Crystal & Symmetry & System & Theory & Calculated band gap [eV] & observed \\
\hline
MgZnGa2Al2O8 & Imm2 & -0.5% biaxial strain in the (001) plane & GW (G0W0 from r2SCAN) & 6.11 & - \\
Ag1 Co4 Ru5 & P4/mmm & -1% strain applied along the [100] axis & HSE & 0.00 & - \\
Mo5 Ta2 W1 & I4/mmm & - & r²SCAN & 0.00 & - \\
Se2 Sn1 Zn1 & P6_3mc & - & vdW-DF-cx & 0.69 & - \\
Mg4 Pt2 Sr1 Y1 & Amm2 & +2% [100] uniaxial strain, lateral dimensions fixed & HSE03 & 0.00 & - \\
Al4 Si1 Sn1 Te2 & I-4 & under biaxial strain of +2% in the (001) plane & SOGGA11-X & 3.07 & - \\
Al4 Ba2 Ga3 Ge1 & P-4m2 & under biaxial strain of +1.5% in the (001) plane & HSE & 0.00 & - \\
Hf1 S5 Te1 Zr2 & P1 & +2% (001) biaxial strain, out-of-plane dimension fixed & HSE06+D3 & 1.65 & - \\
Hf2Pt2Co2ZnGa & P-4m2 & - & TM & 0.00 & - \\
Cs2 H2 Te1 & C2/c & under biaxial strain of -1% in the (010) plane & HSE & 3.48 & - \\
Ir7 Sn1 & Fm-3m & +2.4% strain applied along the [110] axis & vdW-DF-cx & 0.00 & - \\
Al3 B2 In1 N6 & P1 & - & GGA-PBEsol & 2.87 & - \\
SbOBr (antimony oxybromide) & P4/nmm & - & rev-vdW-DF2 & 1.50 & - \\
Pd5 Si1 Ti1 & P4/mmm & - & LDA+SOC & 0.00 & - \\
ScTaO4 (scandium tantalate) & Cmmm & -1% strain applied along the [010] axis & GGA-PBEsol & 2.54 & - \\
TiNbZn4 & F-43m & -1.5% biaxial strain in the (001) plane & LDA & 0.00 & - \\
Al4 Pd5 Sc1 & P4/mmm & - & HSE03 & 0.00 & - \\
Pt1 Rh1 Ru6 & P-6m2 & - & TPSS & 0.00 & - \\
Si1 Sn3 & Pmma & - & r2SCAN+rVV10 & 0.00 & - \\
Ag3 Bi4 La3 & I-43d & - & HSE & 0.77 & - \\
Ba1 Ca1 O7 V2 & C2 & - & HSE & 5.05 & - \\
alpha-bismuth(III) telluride & - & +0.8% strain applied along the [0001] axis & HLE17 & 0.86 & unstrained Bi2Te3 (rhombohedral tetradymite, R-3m): band gap 0.15 eV (spectroscopy) \\
Al2 Ba1 Bi2 O7 & R32 & - & r²SCAN & 3.82 & - \\
MoSbF6 & R-3 & - & r2SCAN50 & 7.28 & - \\